Computed values

Fe3CoMn2 (C2/m), (001) in-plane biaxial strain of +0.8%; r2SCAN; electronic DOS in a window of about ±0.2 eV centered on the Fermi energy: 1.082 states/eV per atom; degree of spin polarisation around E_F: -11.12 %; largest local magnetic moment (spin contribution): 2.950 Bohr magnetons
Mg2AgAlTe4 (I-42m), (100) in-plane biaxial strain of -0.5%; r2SCAN; calculated energy band gap: 2.31 eV
Mg2Zn4SeTe5 (P3m1); HSE06; electron effective mass: 0.19 mₑ
CoNi6Cu5 (Immm); PBEsol+DMFT; largest local d moment surviving at long times in the paramagnet: 1.300 Bohr magnetons; largest instantaneous d-shell moment m_inst: 1.731 Bohr magnetons; quasiparticle mass renormalisation: 2.833
Pd5CdSb (P4/mmm); PBEsol; formation energy from the elements: -0.36 eV atom⁻¹
Sr2IrO4 (I4/mmm), external pressure of 15 GPa; SOGGA; calculated energy band gap: 0.00 eV [expt.: Sr2IrO4 (layered perovskite, K2NiF4 type, I41/acd) at ambient pressure: band gap = 0.7 eV (77 K, scanning tunnelling spectroscopy)]
Sn3Ga (Pm-3m); PBEsol; bulk modulus B_0: 55 GPa
CsLiIrCl6 (P312); r2SCAN; average volume per atom: 30.2 Å³ per atom
CeCuHf2N4 (Cmcm); HSE06 (remark: doubtful: it includes the strain energy of another functional's geometry); formation energy from the elements: -1.44 eV atom⁻¹
Zr3Co3Zn2Hg (Ama2), Pm chemical order, 67% hetero-pairs; r2SCAN; net spin moment: 0.21 μ_B/atom
Pt2Ni3IrAl6 (Amm2); HSE06; calculated energy band gap: 0.00 eV
Fr3HI2 (P-3m1); HSEsol; calculated energy band gap: 3.46 eV
CrCo5 (P4/mmm); PBEsol; average volume per atom: 10.3 Å³ per atom
CdHgSeTe (Pmm2); LAK; formation energy from the elements: -0.37 eV atom⁻¹
AcCuF6 (R-3m); HSE06 (remark: not the ground state); average volume per atom: 12.7 Å³ per atom
ordered Cd0.25Hg0.75S (P-43m); PBEsol; longitudinal sound velocity v_l (polycrystalline): 3.447 km s⁻¹; transverse elastic wave velocity in the polycrystal: 1.525 km s⁻¹; Debye temperature from elastic constants: 174.5 K
Ag2PdAu9 (C2/m); EAM (force field) (remark: without LO-TO splitting); highest phonon wavenumber at q = 0 (without LO–TO splitting): 149 cm⁻¹
CS2 (Pna2_1), external pressure of 1.5 GPa; r²SCAN+D3(BJ); mass per unit volume: 1.852 g/cc; average nearest-neighbor distance: 1.550 angstrom; minimum C–neighbor distance d_min: 1.549 angstrom [expt.: CS2 (phase not stated) at ambient pressure: density = 1.5539 g/cm³ (157.5 K)]
TaMoPt4 (Pmmm); PBEsol; average volume per atom: 15.2 Å³ per atom
RhSn (Pm-3m); HSE06 (remark: doubtful: it includes the strain energy of another functional's geometry); energy relative to the P213 phase: 163.2 meV atom⁻¹
Nb3Al2Mo4 (P-3m1); r2SCAN; electronic DOS in a window of about ±0.2 eV centered on the Fermi energy: 0.587 states/eV per atom
Y2SnN (P6_3/mmc); HSE06; calculated energy band gap: 0.00 eV
cubic perovskite CsPbCl3, +3% axial strain in the [110] direction; PET-OMAD-S (machine-learned potential); strain energy per atom: 1.525 meV atom⁻¹; axial stress under uniaxial loading (tensile positive): 0.448 GPa
WRe2S4Se2 (P-6m2); r²SCAN+D3(BJ); electronic DOS in a window of about ±0.2 eV centered on the Fermi energy: 0.442 states/eV per atom